Relaxed structures from a DFT study of Si (Fd-3m) with Pb on 0.781% of the Si sites (3.9×10²⁰ cm⁻³); periodic array of neutral dopants, at the undoped r2SCAN lattice

They can include metastable forms, forms that only their symmetry keeps from distorting, and reference structures, such as a clean host or a free molecule. Many lattices were held, and may come from another functional.

A doped cell (1 Pb and 127 Si atoms), relaxed in r2SCAN on the undoped crystal's lattice:
128
Lattice="0 10.8887 10.8887 10.8887 0 10.8887 10.8887 10.8887 0" pbc="T T T"
Si 0.648 0.681 0.713
Si 3.402 3.435 0.713
Si 6.125 6.127 0.681
Si 8.845 8.847 0.681
Si 3.403 0.681 3.407
Si 0.68 3.403 3.405
Si 6.125 3.403 3.404
Si 3.402 6.125 3.403
Si 8.847 6.125 3.403
Si 6.125 8.847 3.401
Si 11.569 8.847 3.404
Si 8.847 11.57 3.403
Si 4.762 4.765 4.763
Si 7.486 7.486 4.764
Si 10.207 10.21 4.763
Si 12.93 12.931 4.765
Si 6.125 0.681 6.125
Si 3.403 3.403 6.125
Si 8.845 3.403 6.125
Si 0.68 6.123 6.125
Si 6.125 6.123 6.125
Si 11.569 6.127 6.125
Si 3.402 8.815 6.093
Si 8.849 8.847 6.125
Si 14.291 8.847 6.125
Si 6.157 11.57 6.093
Si 11.569 11.569 6.125
Si 8.849 14.292 6.125
Si 7.487 4.765 7.487
Si 4.762 7.482 7.488
Si 10.207 7.485 7.487
Si 7.49 10.21 7.488
Si 12.93 10.208 7.486
Si 10.209 12.931 7.485
Si 15.653 12.93 7.486
Si 12.93 15.651 7.485
Si 8.842 0.681 8.847
Si 6.125 3.403 8.847
Si 11.537 3.435 8.848
Si 3.403 6.12 8.847
Si 8.847 6.125 8.848
Si 14.291 6.129 8.847
Si 0.648 8.815 8.846
Si 6.157 8.815 8.848
Si 11.569 8.847 8.847
Si 17.014 8.847 8.847
Pb 3.403 11.569 8.847
Si 8.852 11.569 8.847
Si 14.291 11.569 8.847
Si 6.157 14.324 8.846
Si 11.569 14.292 8.847
Si 8.847 17.014 8.847
Si 10.191 4.781 10.209
Si 7.503 7.469 10.209
Si 12.93 7.487 10.209
Si 10.209 10.208 10.209
Si 15.653 10.208 10.208
Si 7.49 12.928 10.206
Si 12.93 12.93 10.208
Si 18.373 12.931 10.209
Si 10.207 15.654 10.207
Si 15.653 15.651 10.209
Si 12.932 18.371 10.206
Si 4.885 10.087 10.329
Si 8.845 3.403 11.569
Si 6.125 6.123 11.569
Si 11.569 6.127 11.569
Si 3.403 8.815 11.601
Si 8.849 8.847 11.569
Si 14.291 8.847 11.569
Si 6.157 11.568 11.601
Si 11.569 11.569 11.569
Si 17.014 11.569 11.569
Si 8.849 14.292 11.569
Si 14.291 14.292 11.569
Si 11.569 17.012 11.569
Si 12.93 4.781 12.947
Si 10.208 7.486 12.93
Si 15.651 7.485 12.931
Si 7.503 10.208 12.947
Si 12.93 10.208 12.929
Si 18.376 10.21 12.931
Si 4.762 12.928 12.934
Si 10.207 12.929 12.931
Si 15.653 12.931 12.929
Si 21.08 12.931 12.947
Si 7.486 15.652 12.93
Si 12.932 15.654 12.931
Si 18.375 15.652 12.93
Si 10.209 18.375 12.93
Si 15.653 18.358 12.947
Si 12.932 21.099 12.934
Si 8.847 6.125 14.291
Si 6.125 8.847 14.293
Si 11.569 8.847 14.289
Si 8.847 11.569 14.291
Si 14.291 11.569 14.287
Si 11.569 14.292 14.29
Si 17.014 14.292 14.289
Si 14.292 17.014 14.291
Si 12.93 7.469 15.636
Si 10.191 10.208 15.636
Si 15.651 10.21 15.649
Si 12.932 12.928 15.649
Si 18.391 12.931 15.636
Si 15.653 15.669 15.636
Si 7.487 12.929 15.651
Si 10.209 15.652 15.653
Si 21.097 15.652 15.653
Si 12.932 18.374 15.651
Si 18.375 18.375 15.653
Si 15.653 21.096 15.654
Si 8.845 8.847 17.013
Si 11.537 11.568 16.981
Si 14.292 14.324 16.981
Si 17.014 17.016 17.013
Si 12.809 10.087 18.253
Si 15.774 13.052 18.253
Si 10.204 12.928 18.377
Si 12.932 15.656 18.377
Si 18.391 15.669 18.374
Si 15.653 18.376 18.374
Si 21.08 18.358 18.374
Si 18.373 21.096 18.374
Si 15.651 15.656 21.095
Si 18.376 18.374 21.095
Si 21.093 21.099 21.095
Si 12.809 13.052 21.218
